formula & symmetry & system & functional & remark & result & lab value \\
\hline
CoPd4In3 & P2/m & +0.8% biaxial strain in the (001) plane & PBEsol+DMFT & - & maximum PM-phase persistent d-shell moment 1.457 μB; largest equal-time local magnetic moment of any d shell 1.763 μB; quasiparticle mass renormalization 4.644 & - \\
SrAu2Ga2 & P4/nmm & at 2 GPa & HSEsol+SOC & - & calculated bandgap 0.00 eV & - \\
rock-salt ZrN & Fm-3m & - & r²SCAN & - & c33 567.2 GPa; c44 126.1 GPa; Poisson's ratio (Voigt–Reuss–Hill average) 0.246; aggregate compressional wave velocity VP 8.134 km s⁻¹; polycrystalline shear wave velocity 4.721 km s⁻¹; Debye temperature from elastic constants 680.0 K & C44 138 GPa (rock salt), Poisson's ratio 0.25, Debye temperature 515 K (calorimetric, heat capacity) \\
CoNiCl6 & R3m & - & r2SCAN+rVV10 & doubtful: it includes the strain energy of another functional's geometry & energy difference ΔE with respect to the P-31m ordered configuration 1.149 meV atom⁻¹ & - \\
Zr4Pd5In & P4/mmm & +2% uniaxial strain along [110] & HISS & - & cell volume per atom 18.6 Å³/atom & - \\
LaInS2 & R-3m & +1.5% biaxial strain in the (0001) plane & HSE06 & - & perpendicular strain ε⊥ along the (0001) normal -1.331 % & - \\
Mo2Co3Si4 & Imm2 & +3.6% biaxial strain in the (001) plane & r²SCAN & doubtful & ΔE vs. the undeformed cell 35.78 meV atom⁻¹ & - \\
C28H24N2O4S4 & P-1 & at 1 GPa & optB88-vdW & - & effective mass of electrons 1.91 mₑ & - \\